Computed values

optB88-vdW gives a sheet of ordered AlSe0.5S0.5 (under an in-plane biaxial strain of +2%) a mean electron effective mass of 0.51 electron masses.
PET-OMAD-S (machine-learned potential) gives anatase TiO2 [I41/amd, #141] (-2% axial strain in the [001] direction) an energy relative to the unstrained cell of 1.593 meV/atom and a uniaxial stress, positive in tension of -2.312 GPa.
SCAN predicts that a sheet of ScBiSb2Se2Te4 has a theoretical band gap of 0.95 eV.
r²SCAN predicts that Sc2InN3 [P4/mmm, #123] (+3% axial strain in the [001] direction) has a volume of 12.0 Å³ per atom.
RPBE gives CsCl-type RuAl (at 2.5 gigapascals) a density of states within about 0.2 eV of the Fermi level of 0.813 states/eV per atom and a mean Fermi velocity of 5.434 10⁵ m/s.
PBE+D3(BJ) gives ordered InSe0.5S0.5 [P-3m1, #164] ((0001)-plane biaxial strain: -0.5%) a volume of 27.4 Å³ per atom.
SevenNet-0 (machine-learned potential) predicts that PbSrNb2O6 [P4/mmm, #123] has a shear modulus (Hill average) of 59.15 GPa, a Young's modulus (Hill average) of 158.9 GPa, an elastic constant C11 of 308.9 GPa, an elastic constant C12 of 100.8 GPa, an elastic constant C13 of 98.25 GPa and an elastic constant C33 of 309.8 GPa.
PET-OMAD-S (machine-learned potential) gives GeSi2N4 [P21/m] a formation energy of -0.90 eV per atom.
PBE+U predicts that SrCr4O8 [R-3m] has a volume of 13.9 Å³ per atom.
In the lab, SiO2 (P41212) shows a volume of 14.36 Å³/atom (301 K, diffraction). r²SCAN predicts that low cristobalite (SiO2) has a volume of 14.3 Å³ per atom.
GGA-PBE predicts that PbSi5C3Ge3 [P3m1] (remark: doubtful: it includes the strain energy of another functional's geometry) has a formation energy of 0.18 eV per atom.
r²SCAN+D3(BJ)-ATM gives SnGeSi2O8 [Pm, #6] ((001)-plane biaxial strain: +0.75%) a hole mass (harmonic mean over directions) of 1.369 m_e, an energy relative to the unstrained cell of 1.359 meV/atom and a mean in-plane stress, positive in tension of 3.161 GPa.